{"formula": "trigonal CoNiAl₂", "sg": "P3m1, #156", "xc": "DFT-PBEsol", "density [g cm⁻³]": 5.669, "mean nearest-neighbor separation [Å]": 2.417, "lattice parameter a [Å]": 2.697, "lattice constant c [Å]": 23.94, "⟨d_NN⟩ (Ni site, 12-fold coordination) [Å]": 2.574}
{"formula": "TaTi2VO8", "sg": "Pmmm", "xc": "DFT (r2SCAN)", "density [g cm⁻³]": 5.856, "mean nearest-neighbor separation [Å]": 1.967, "lattice parameter a [Å]": 2.992, "cell parameter along the b axis [Å]": 6.557, "lattice constant c [Å]": 6.584, "⟨d_NN⟩ (V site, 6-fold coordination) [Å]": 2.012}
{"formula": "monoclinic TiSi₃O₈", "sg": "C2, #5", "xc": "DFT-PBE", "density [g cm⁻³]": 2.049, "mean nearest-neighbor separation [Å]": 1.643, "lattice parameter a [Å]": 7.426, "cell parameter along the b axis [Å]": 7.610, "lattice constant c [Å]": 7.462, "lattice parameter β (conventional cell) [degrees]": 90.01}
{"formula": "rock-salt RbBr", "sg": "Fm-3m", "xc": "DFT-PBE", "density [g cm⁻³]": 3.177, "mean nearest-neighbor separation [Å]": 3.509, "lattice parameter a [Å]": 7.019, "⟨d_NN⟩ (Rb site, 6-fold coordination) [Å]": 3.509, "lab value": "density = 3.35 g/cm³ (cubic, 298 K), a = 6.89 Å (298 K)"}
{"formula": "tetragonal Hg₅S₃Te₂", "sg": "I-4m2, #119", "xc": "DFT-PBE", "density [g cm⁻³]": 7.323, "mean nearest-neighbor separation [Å]": 2.694, "lattice parameter a [Å]": 4.450, "lattice constant c [Å]": 31.02, "⟨d_NN⟩ (Hg site, 4-fold coordination) [Å]": 2.716}
{"formula": "cubic Ti₄Pd₇Ge₆", "sg": "Im-3m, #229", "xc": "DFT-PBEsol", "density [g cm⁻³]": 8.732, "mean nearest-neighbor separation [Å]": 2.586, "lattice parameter a [Å]": 8.051, "average Pd-site bond length (first coordination sphere) [Å]": 2.527}
{"formula": "hcp Re", "sg": "P63/mmc", "xc": "DFT (r2SCAN)", "density [g cm⁻³]": 21.03, "mean nearest-neighbor separation [Å]": 2.743, "lattice parameter a [Å]": 2.756, "lattice constant c [Å]": 4.469, "⟨d_NN⟩ (Re site, 12-fold coordination) [Å]": 2.750, "lab value": "density = 21.02 g/cm³ (given as specific gravity), a = 2.761, c = 4.458 Å (hcp, 298 K, average of several determinations)"}
{"formula": "MoSnS3Se", "sg": "P3m1", "xc": "PBE+D3(BJ)", "density [g cm⁻³]": 5.356, "mean nearest-neighbor separation [Å]": 2.526, "lattice parameter a [Å]": 3.395, "lattice constant c [Å]": 24.22, "⟨d_NN⟩ (Sn site, 6-fold coordination) [Å]": 2.591}
{"formula": "TbNi2B2C", "sg": "I4/mmm", "xc": "DFT-PBEsol", "density [g cm⁻³]": 8.164, "mean nearest-neighbor separation [Å]": 1.845, "lattice parameter a [Å]": 3.497, "lattice constant c [Å]": 10.31, "⟨d_NN⟩ (Tb site, 4-fold coordination) [Å]": 2.473, "lab value": "a = 3.554, c = 10.435 Å (295 K, neutron diffraction)"}
{"formula": "orthorhombic CSi₃", "sg": "Fmm2, #42", "xc": "DFT-PBE", "density [g cm⁻³]": 2.554, "mean nearest-neighbor separation [Å]": 1.950, "lattice parameter a [Å]": 3.392, "cell parameter along the b axis [Å]": 8.881, "lattice constant c [Å]": 8.312, "⟨d_NN⟩ (C site, 4-fold coordination) [Å]": 1.954}
{"formula": "Sn2GeC5", "sg": "Pmm2", "xc": "DFT-PBEsol", "density [g cm⁻³]": 5.252, "mean nearest-neighbor separation [Å]": 1.786, "lattice parameter a [Å]": 2.623, "cell parameter along the b axis [Å]": 6.837, "lattice constant c [Å]": 6.525, "⟨d_NN⟩ (C site, 4-fold coordination) [Å]": 1.810}
{"formula": "NaAgO", "sg": "F-43m", "xc": "DFT-PBE", "density [g cm⁻³]": 5.269, "mean nearest-neighbor separation [Å]": 2.468, "lattice parameter a [Å]": 5.699, "⟨d_NN⟩ (Ag site, 4-fold coordination) [Å]": 2.468}
{"formula": "alpha-quartz GeO2", "sg": "P3221", "xc": "DFT-PBE", "density [g cm⁻³]": 4.031, "lattice parameter a [Å]": 5.089, "lattice constant c [Å]": 5.766, "shortest interatomic distance involving Ge [Å]": 1.766, "lab value": "density = 4.28 g/cm³ (hexagonal quartz-like), a = 4.987, c = 5.652 Å (α-quartz type, 299 K)"}
{"formula": "B-type Sc2O3", "sg": "C2/m", "xc": "DFT-PBEsol", "density [g cm⁻³]": 4.200, "mean nearest-neighbor separation [Å]": 2.063, "lattice parameter a [Å]": 13.16, "cell parameter along the b axis [Å]": 3.179, "lattice constant c [Å]": 7.959, "lattice parameter β (conventional cell) [degrees]": 100.6, "lab value": "density = 4.163 g/cm³ (monoclinic)"}
{"formula": "hexagonal WSn₂", "sg": "P6₄22, #181", "xc": "DFT-PBE", "density [g cm⁻³]": 11.70, "mean nearest-neighbor separation [Å]": 2.924, "lattice parameter a [Å]": 5.247, "lattice constant c [Å]": 7.523, "⟨d_NN⟩ (W site, 10-fold coordination) [Å]": 2.987}
{"formula": "tetragonal GaAlN₂", "sg": "P4/mmm, #123", "xc": "DFT-PBEsol", "density [g cm⁻³]": 5.840, "mean nearest-neighbor separation [Å]": 2.069, "lattice parameter a [Å]": 2.926, "lattice constant c [Å]": 4.142, "⟨d_NN⟩ (Ga site, 6-fold coordination) [Å]": 2.070}